We ran HSE06 on MoTeSe [R3m] and found that its calculated E_g (direct) is 1.915 eV.
When Rb2Sn2O3 [R-3m] is calculated with r2SCAN, the calculated E_g (direct) is 1.357 eV.
We ran LDA on Al2BN3 [P63mc] (at 12 GPa) and found that its calculated E_g (direct) is 5.147 eV.
When a 2D form of ScAsSe2Te (on the lattice of ScSbSe2Te) is calculated with HSE06, the calculated E_g (direct) is 0.594 eV.
When a 2D form of InSb3Se3Te3 (on the lattice of BiSb3Se3Te3) is calculated with rVV10, the calculated E_g (direct) is 0.792 eV.
When half-Heusler ScPtSb is calculated with HSE06, the calculated E_g (direct) is 1.655 eV.
When SiSn [R-3m] is calculated with PBE, the calculated E_g (direct) is 0.389 eV.
We ran HSE06+D3(BJ) on rhombohedral tetraaluminium tricarbide (+3.6% biaxial strain in the (11-20) plane) and found that its calculated E_g (direct) is 2.536 eV.
When Sc2InAl2N5 [Immm] (+3% uniaxial strain along [100], other dimensions held) is calculated with PBEsol, the calculated E_g (direct) is 1.755 eV.
When rock-salt caesium chloride (-1% uniaxial strain along [111]) is calculated with TPSS, the calculated E_g (direct) is 5.631 eV. Experimentally, unstrained CsCl (Pm-3m) has a band gap of 8.2 eV.
We ran RPBE on wurtzite aluminium antimonide [P63mc] (+0.5% biaxial strain in the (0001) plane) and found that its calculated E_g (direct) is 0.923 eV. As measured, unstrained AlSb (F-43m) has a smallest direct gap of 2.3 eV.
When ZnCl2 [R-3m] is calculated with HSE03, the calculated E_g (direct) is 5.626 eV.
We ran r2SCAN on K2SeBr6 [Fm-3m] (at 1 GPa) and found that its calculated E_g (direct) is 2.190 eV.
We ran HSE06@PBE on CdHgS2 [P3m1] (+2.4% biaxial strain in the (10-10) plane) and found that its calculated E_g (direct) is 0.983 eV.
When MgGe2O4 [Imma] (on the lattice of MgSn2O4) is calculated with LDA, the calculated E_g (direct) is 2.008 eV.
We ran PBE0 on HgZnSeTe [R3m] (-2% uniaxial strain along [0001]) and found that its calculated E_g (direct) is 1.086 eV.